DFT results

compound	space group	case	functional	remark	result	lab value
molybdenum monophosphide (MoP)	P4/nmm	-	TPSS	-	density of states within about 0.4 eV of the Fermi level 0.441 states/eV per atom	-
ScGa2AlO6	R3	-0.75% (0001) biaxial strain	DFT (PBE)	-	hole mass (harmonic mean over directions) 2.087 m_e	-
LaTiO2Te	P4/mmm	-	DFT (r2SCAN)	doubtful	magnetic moment 0.11 μB/atom	-
ZnHfSi2O7	C2	-	DFT (PBE)	doubtful	hole mass (harmonic mean over directions) 2.232 m_e	-
Cu2CdSnO4	I4mm	P = 15 GPa	optB88-vdW	-	calculated band gap 0.00 eV	-
ruthenia (RuO2)	P4_2/mnm	-	MACE-MPA-0 (machine-learned potential)	-	volume 11.0 Å³/atom	volume 10.45 Å³/atom (diffraction)
magnesium silicon nitride (MgSiN2)	P3m1	-	PET-OMat-S+D3(BJ) (machine-learned potential)	-	elastic constant C44 65.26 GPa	-
In2Ga2As3Sb	Pm	+1% (001) biaxial strain	DFT (PBEsol)	-	lattice constant a 6.016 Å; lattice constant b 4.260 Å; lattice constant c 8.467 Å; density 5.476 g/cm³; mean distance to the nearest neighbour 2.535 Å; shortest distance from In to its first shell of neighbours 2.637 Å	-
BaSrHf2O6	P4/mmm	+3% (001) biaxial strain	r2SCAN+rVV10	-	volume 14.7 Å³/atom	-
gallium monophosphide (GaP)	Pa-3	-	DFT (PBE)	-	lattice constant a 6.745 Å; density 4.359 g/cm³; mean distance to the nearest neighbour 2.341 Å; shortest distance from Ga to another atom 2.341 Å	GaP (cubic, F-43m): density 4.138 g/cm³ (300 K)
AgCuAu2Sn2	Immm	-	DFT (PBE)	-	volume 19.9 Å³/atom	-
Si7C	P3m1	-	DFT (PBE)	-	volume 17.9 Å³/atom	-
TiNbAl6	Cmmm	-	DFT (PBE)	-	density of states within about 0.2 eV of the Fermi level 0.322 states/eV per atom; shear modulus (Hill average) 97.16 GPa; Young's modulus (Hill average) 228.0 GPa	-
wurtzite CuCl	P63mc	+1% biaxial strain in the (0001) plane	DFT (PBE)	-	lowest optical phonon at the zone centre (negative if imaginary) 34.26 cm⁻¹	-
FeNi3CuAl3	P4mm	-	PET-OMat-S (machine-learned potential)	-	elastic constant C44 118.5 GPa; Poisson's ratio (Hill average) 0.318	-
CsPbBrCl2 perovskite	P4/mmm	-2% (100) biaxial strain	DFT (PBEsol)	-	calculated smallest direct gap 1.313 eV	unstrained CsPbBrCl2 (alloy, Pnma): band gap 2.88 eV
CuPt-ordered GaAlAs2	R3m	at 1.5 GPa	GLLB-SC	-	calculated smallest direct gap 1.696 eV	-
Eu4PdGa12	Im-3m	-	PBE+U	-	volume 20.9 Å³/atom	-
K2GaBO4	F-43m	P = 2.5 GPa	DFT (r2SCAN)	without LO-TO splitting	highest zone-center phonon 1071 cm-1	-
w-BN	P63mc	-	PBEsol+D3(BJ)	-	static dielectric constant 6.8	BN (phase not stated): static permittivity 7.1 (298 K, from infrared measurement)
GeSi3	P-4m2	-	hybrid DFT (HSE06)	-	calculated smallest direct gap 1.304 eV	-
BaPbSn2O6	P4/mmm	-	DFT (PBEsol)	doubtful	hole mass (harmonic mean over directions) 1.410 m_e	-
KGdCr2O6	P4/mmm	-4.5% (001) biaxial strain	DFT (PBE)	-	magnetic moment 1.10 μB/atom	-
thortveitite-type In2Ge2O7	C2/m	+1.2% biaxial strain in the (010) plane	PET-MAD-S 1.6 (machine-learned potential)	-	energy relative to the unstrained cell 2.422 meV/atom; mean in-plane stress, positive in tension 2.466 GPa	-